DFT results

Q: What does MS2 give for rock-salt NaCl in Fm-3m (+2% uniaxial strain along [001])?
A: The V/N is 22.1 Å³/atom.
In the lab, unstrained NaCl (Fm-3m) shows a volume of 22.19 Å³/atom (diffraction).